Computed values

At the DFT-r2SCAN level, SrCu2O2 in I41/amd shows a volume of 14.6 Å³ per atom. According to DFT-HSE06, perovskite NaZnF3 has a volume of 11.9 Å³ per atom. Experimentally, NaZnF3 (Pnma) has a volume of 11.72 Å³/atom (293 K, diffraction). According to r²SCAN+rVV10, rhombohedral ordered Ga0.5Al0.5Ge0.75Si0.25Se in R3m, rhombohedral has a volume of 23.9 Å³ per atom. At the DFT-r2SCAN level, cubic Y3AsS3 in Pm-3m, cubic shows a volume of 25.0 Å³ per atom. At the r²SCAN+rVV10 level, monoclinic CsNa2CuAg2Sb2 in C2/m, monoclinic shows a volume of 28.6 Å³ per atom. According to DFT-r2SCAN, trigonal lithium calcium titanium oxide (Li2CaTiO4) in P3121, trigonal has a volume of 11.8 Å³ per atom. At the r²SCAN+rVV10 level, monoclinic ordered BeGa0.5Al0.5AsTe in Pm, monoclinic shows a volume of 22.5 Å³ per atom. At the DFT-r2SCAN level, cubic W17Re12 intermetallic in I-43m, cubic shows a volume of 15.7 Å³ per atom. According to DFT-r2SCAN, triclinic Pb8Zr7TcO23F in P1, triclinic has a volume of 14.4 Å³ per atom. According to DFT-r2SCAN, tetragonal thallium silver cadmium selenide (TlAgCd2Se4) in I-4, tetragonal has a volume of 29.1 Å³ per atom. At the r²SCAN+rVV10 level, tetragonal SiSe2 in I41/a, tetragonal shows a volume of 27.7 Å³ per atom. When SiSe2 (Ibam) is measured, the volume is 28.28 Å³/atom (diffraction). According to DFT-HSE06, monoclinic strontium beryllium manganese fluoride (Sr7BeMn16F48) in Cm, monoclinic has a volume of 15.4 Å³ per atom. At the DFT-PBEsol level, orthorhombic CaB2O4 in Pbcn, orthorhombic shows a volume of 10.9 Å³ per atom. Experiment gives it a volume of 10.98 Å³/atom (diffraction). At the DFT-r2SCAN level, rhombohedral nickel zinc antimonide (Ni6Zn5Sb2) in R-3m, rhombohedral shows a volume of 14.9 Å³ per atom. At the r²SCAN+rVV10 level, cubic PtTcP8F24 in P-43m, cubic shows a volume of 15.3 Å³ per atom. At the DFT-HSE06 level, TlCa2V3O10 in P21/m shows a volume of 15.9 Å³ per atom. At the r²SCAN+U level, garnet-type Co3Al2Si3O12 shows a volume of 9.4 Å³ per atom. Measurements on Co3Al2Si3O12 (Ia-3d) find a volume of 9.40 Å³/atom (diffraction). According to DFT-r2SCAN, tetragonal NaMg2Hf2Ta11 intermetallic in P4/mmm, tetragonal has a volume of 20.1 Å³ per atom. According to r²SCAN+rVV10, monoclinic cesium aluminum telluride (CsAlTe2) in C2/c, monoclinic has a volume of 39.1 Å³ per atom. At the DFT-r2SCAN level, trigonal NiPt intermetallic in P-3m1, trigonal shows a volume of 13.4 Å³ per atom. At the r²SCAN+rVV10 level, orthorhombic cesium silver iodide (CsAg2I3) in Pnma, orthorhombic shows a volume of 38.5 Å³ per atom. Experimentally, it has a volume of 39.52 Å³/atom (diffraction). According to r²SCANh, hexagonal Sr2AgAsI2 in P63/mmc, hexagonal has a volume of 35.5 Å³ per atom. According to DFT-HSE06, orthorhombic ordered Ga0.5Al0.5N in Pmc21, orthorhombic has a volume of 10.9 Å³ per atom. At the DFT-r2SCAN level, orthorhombic titanium vanadium nitride (Ti2VN3) in Pnma, orthorhombic shows a volume of 9.4 Å³ per atom.